Rb2GeClBr3 (Immm, #71), on the lattice of Cs2GeClBr3 by DFT (PBEsol) => refractive index at 589 nm 2.281, refractive index at 193 nm 1.705, extinction coefficient κ (λ = 193 nm) 0.570
ordered Ba0.5Ca0.5Pb2 (Pnma, #62), +4.5% biaxial strain in the (010) plane, other dimensions held by r2SCAN meta-GGA => average nearest-neighbor distance 3.288 Å, min. Ca–1NN distance 3.264 Å, maximum distance from Ca to its first-shell neighbors 3.984 Å
Y2PdAu3Ga4 (P-4m2, #115) by PET-OMat-S (machine-learned potential) (remark: without LO-TO splitting) => highest phonon wavenumber at q = 0 (without LO–TO splitting) 228 cm-1
BaSr2CaS4 (Cmmm), -2% biaxial strain in the (001) plane by MS0 => average volume per atom 27.2 Å³/atom
KBaI2Br (P4/mmm, #123), at 1.5 GPa by DFT (PBEsol) => ΔH relative to Pmmm 45.75 meV atom⁻¹
Cs2MgZnAg2S4 (C222, #21) by HSE06 hybrid DFT => a 6.149 Å, lattice parameter b 14.17 Å, c lattice constant 6.361 Å, mass per unit volume 4.192 g/cm^3, average nearest-neighbor distance 2.630 Å
CsOsBr6 (R-3m) by HSE06 hybrid DFT => total magnetic moment per atom 0.38 μ_B/atom
C10H18 (P21/c), at 1 GPa by HSE06+D3 => maximum distance from H to its first-shell neighbors 1.100 Å, relative change in volume ΔV/V_0 -7.318 %
Pt2Ni (C2/m) by r2SCAN meta-GGA => average volume per atom 14.0 Å³/atom
HfTe (I41md, #109) by SCAN0 => average volume per atom 22.6 Å³/atom
RbAlSbH (P63mc) by PET-OMAD-S (machine-learned potential) => formation enthalpy -0.34 eV per atom
CoPt2Cu2 (P-3m1), -2.4% uniaxial strain along [0001] by DFT (PBEsol) => a 2.682 Å, c lattice constant 10.27 Å, mass per unit volume 14.96 g/cm^3, average nearest-neighbor distance 2.529 Å, min. Pt–1NN distance 2.575 Å, maximum distance from Pt to its first-shell neighbors 2.682 Å
rock-salt NaCl (Fm-3m), +2.25% biaxial strain in the (110) plane, other dimensions held by DFT (PBEsol) (remark: without LO-TO splitting) => highest phonon wavenumber at q = 0 (without LO–TO splitting) 154 cm-1; vs experimental value: NaCl (Fm-3m): highest zone-centre phonon 164 cm⁻¹ (film, far-infrared transmission)
CdHg3S2Te2 (R3m), +2% uniaxial strain along [1-100] by Stillinger-Weber (force field) => strain energy 1.788 meV atom⁻¹, uniaxial stress σ (positive in tension) 1.008 GPa
AgC2N3 (Cmcm, #63), +2% uniaxial strain along [001], other dimensions held by r2SCAN meta-GGA => average nearest-neighbor distance 1.331 Å, min. Ag–1NN distance 2.042 Å, maximum distance from Ag to its first-shell neighbors 2.042 Å
SnO (P63mc, #186) by rev-vdW-DF2 => average volume per atom 19.4 Å³/atom; vs experimental value: SnO (P4/nmm): volume 18.13 Å³/atom (296 K, diffraction)
Ta3In2S6 (R32, #155) by OFR2 => theoretical band-gap energy 0.00 eV
SnI2O3S2 (P3121, #152) by r2SCAN+D3(BJ) => average volume per atom 25.7 Å³/atom
ScNi3B2 (P6/mmm, #191) by r2SCAN meta-GGA (remark: without LO-TO splitting) => highest phonon wavenumber at q = 0 (without LO–TO splitting) 619 cm-1
CdMg3O4 (R-3m) by M06-SX => theoretical direct band gap 4.394 eV
SrFe2O6 (P-31m) by DFT (PBEsol) (remark: not the ground state) => formation enthalpy -1.58 eV per atom
NbAu2 (P6/mmm), -1.5% biaxial strain in the (11-20) plane by HSE06 hybrid DFT (remark: doubtful) => average Fermi velocity 8.734 10⁵ m/s
ZnSnO2 (Pmmn, #59) by DFT (PBEsol) (remark: doubtful) => orientationally averaged effective hole mass (harmonic average) 0.744 m₀
HfMo3N4 (C2/m, #12) by MS2 => N(E) within ~0.2 eV of E_F 0.338 states/eV per atom